Benchmark for Co2(AsO4)(OH) (Pnnm)

Volume
- expt.: 11.88 Å³/atom (293 K, diffraction)
- calculated, r2SCAN+U: 12.04 Å³/atom